Computed values

Q: What does r²SCAN+U give for monoclinic GeMo7Si16O48 (P2) (remark: the magnetic order is undecided)?
A: The maximum on-site magnetic moment is 1.06 μ_B and the J_s is 0.08 T.

Q: What does r²SCAN+U give for YNiWO6 (Pna21)?
A: The maximum on-site magnetic moment is 1.07 μ_B, the J_s is 0.11 T and the energy of the lowest non-ferromagnetic order relative to the ferromagnetic state is 2 meV per magnetic atom.

Q: What does DFT (r2SCAN) give for hexagonal FeNiP (P-62m)?
A: The maximum on-site magnetic moment is 2.63 μ_B, the J_s is 0.00 T, the spin polarization ratio at the Fermi energy (absolute value) is 0.00 % and the energy of the lowest non-ferromagnetic order relative to the ferromagnetic state is -65 meV per magnetic atom.

Task: estimate the B3LYP result for monoclinic LiY7Cu16O32 (P2).
Answer: maximum on-site magnetic moment 0.67 μ_B, J_s 0.00 T and energy of the lowest non-ferromagnetic order relative to the ferromagnetic state -1 meV per magnetic atom

Q: What does r²SCAN+U give for FeO (Immm) (remark: the magnetic order is undecided)?
A: The maximum on-site magnetic moment is 3.45 μ_B and the J_s is 0.00 T.
Experiment gives FeO (Fm-3m) an ordered moment of 4.03 μB (for Fe, for the composition Fe₀.₉₉O, at 8 K, by neutron diffraction, on a powder).

Task: estimate the r²SCAN+U result for triclinic Cs15Na5CoMo9O40 (P1) (remark: the magnetic order is undecided).
Answer: maximum on-site magnetic moment 0.54 μ_B, J_s 0.01 T and energy of the lowest non-ferromagnetic order relative to the ferromagnetic state 0.0 meV per magnetic atom

Q: What does DFT (r2SCAN) give for tetragonal Ta2Co3IrGa2 (P-4m2)?
A: The maximum on-site magnetic moment is 1.49 μ_B, the J_s is 0.43 T, the spin polarization ratio at the Fermi energy (absolute value) is 100 % and the energy of the lowest non-ferromagnetic order relative to the ferromagnetic state is 52 meV per magnetic atom.

Task: estimate the DFT (r2SCAN) result for Ti2NiAg2 (I4/mmm) (remark: the magnetic order is undecided).
Answer: maximum on-site magnetic moment 0.64 μ_B, J_s 0.35 T, spin polarization ratio at the Fermi energy (absolute value) 36 % and energy of the lowest non-ferromagnetic order relative to the ferromagnetic state 3 meV per magnetic atom